In experiments on Mg0.25Zn0.75O (alloy, wurtzite, P63mc), the band gap is 3.8 eV (film, 300 K, optical absorption). monoclinic ordered Mg<sub>0.25</sub>Zn<sub>0.75</sub>O (space group Cc) (under biaxial strain of -1% in the (001) plane) was studied in HSE06@PBE, where its calculated E<sub>g</sub> equals 3.16 eV.
Within HSE06@PBE, Al2PAs (space group R3m) (-1.2% biaxial strain in the (0001) plane) is found to have a calculated E<sub>g</sub> of 1.94 eV.
In experiments on WSeS (P3m1), the optical gap is 1.9 eV (film, 1 layer, 0 K, photoluminescence). Within HSE06@PBE, hexagonal tungsten sulfide selenide (space group P-6m2) is found to have a calculated E<sub>g</sub> of 0.99 eV.
Si3C5 (space group P-43m) (-0.75% biaxial strain in the (001) plane) was studied in PBE, where its calculated E<sub>g</sub> equals 1.29 eV.
Within revTPSS, MnFe2Pt (space group Pmm2) (+1.5% uniaxial strain along [010]) is found to have a calculated E<sub>g</sub> of 0.00 eV.
monoclinic H<sub>4</sub>SnN<sub>2</sub>F<sub>2</sub> (space group C2/m) (under +2.25% shear between [001] and [010]) was studied in rev-vdW-DF2, where its calculated E<sub>g</sub> equals 3.02 eV.
Within PBE+D3(BJ), Ca2PbSnF8 (space group P4mm) is found to have a calculated E<sub>g</sub> of 3.36 eV.
rhombohedral CdPtF<sub>6</sub> (space group R-3m) was studied in PBE+D3(BJ), where its calculated E<sub>g</sub> equals 2.32 eV.